Task: estimate the M06-SX result for InB3N4 [#215].
Answer: calculated bandgap 5.02 eV

Q: What does HSE give for hafnium nitride [#194] (using the NbN cell parameters)?
A: The calculated bandgap is 0.00 eV.
Experiment gives unstrained HfN (Fm-3m) a band gap of 0 eV (a metal, no gap).

Task: estimate the DD-RSH-CAM result for strontium orthostannate [#64] ((100)-plane biaxial strain: -3%).
Answer: calculated bandgap 6.62 eV
Experiment gives unstrained Sr2SnO4 (Cmce) an optical gap of 4.6 eV (roughly, at an unstated temperature, by optical absorption).

Task: estimate the HSE03+SOC result for NiRu2 [#139].
Answer: calculated bandgap 0.00 eV

Q: What does DFT-LDA give for CuAlTe2 [Pm] (at 1 GPa)?
A: The calculated bandgap is 0.57 eV.
In experiments on CuAlTe2 (I-42d) at ambient pressure, the band gap is 2.18 eV (single crystal, 80 K, absorption edge from transmission and reflection).

Task: estimate the HSE result for MgAg2GeS2Te2 [#42].
Answer: calculated bandgap 0.67 eV

Task: estimate the HSE result for MgZn2As2 [P-3m1].
Answer: calculated bandgap 0.69 eV

Task: estimate the WC result for CaCu5-type Pt5Sr.
Answer: calculated bandgap 0.00 eV

Task: estimate the rVV10 result for iridium pernitride [#14].
Answer: calculated bandgap 0.43 eV

Task: estimate the r²SCAN result for MgAl2HfO6 [R3] (on the lattice of MgSc2HfO6).
Answer: calculated bandgap 4.67 eV

Q: What does DFT-LDA give for Mg3Zn3S2Te3Se [Cm] (-2% uniaxial strain along [010])?
A: The calculated bandgap is 1.33 eV.

Task: estimate the HSE result for CuCd5 [#47] (using the Ag5Cu cell parameters).
Answer: calculated bandgap 0.00 eV

Task: estimate the GW (G₀W₀@r2SCAN) result for As4Se3Te3 [#8].
Answer: calculated bandgap 0.68 eV
As measured, As2Se1.5Te1.5 (alloy, amorphous) has an optical gap of 0.94 eV (optical absorption edge).

Task: estimate the DFT-LDA result for HgCP2 [#14].
Answer: calculated bandgap 0.55 eV

Q: What does evGW0@r2SCAN give for magnesium indium selenide [#121]?
A: The calculated bandgap is 2.32 eV.

Task: estimate the LDA+U result for CuSrBaO2Se [#139].
Answer: calculated bandgap 0.00 eV

Q: What does DFT-LDA give for MgBaSe2 [#194]?
A: The calculated bandgap is 1.48 eV.

Task: estimate the HSE result for YScAg4 [C2/m].
Answer: calculated bandgap 0.00 eV

Task: estimate the MVS result for Al3GaN4 [#215] (under 20 GPa pressure).
Answer: calculated bandgap 4.12 eV
In experiments on Al0.75Ga0.25N (alloy, wurtzite, P63mc), the band gap is 5.25 eV (film, 300 K, deep-UV photoluminescence).

Task: estimate the GW (G₀W₀@r2SCAN) result for HfGeO4 [Cmmm] (+2% biaxial strain in the (001) plane).
Answer: calculated bandgap 3.61 eV

Q: What does HSE give for AlIn3As4 [#160] (uniaxial [11-20] strain of +2.4%, laterally clamped)?
A: The calculated bandgap is 0.62 eV.

Task: estimate the HSE06+D3 result for CaAl2S4 [R-3m] (+4.5% shear strain between [1-100] and [0001]).
Answer: calculated bandgap 2.77 eV
Experimentally, unstrained CaAl2S4 (Fddd) has a band gap of 4.83 eV (single crystal, 13 K, optical absorption).

Task: estimate the HSE result for InPdNb3Hf [#1].
Answer: calculated bandgap 0.00 eV

Q: What does HSE give for chalcopyrite magnesium silicon nitride (uniaxial [110] strain of +4.5%, laterally clamped)?
A: The calculated bandgap is 4.74 eV.
In experiments on unstrained MgSiN2 (Pna21), the band gap is 5.6 eV (X-ray emission and absorption).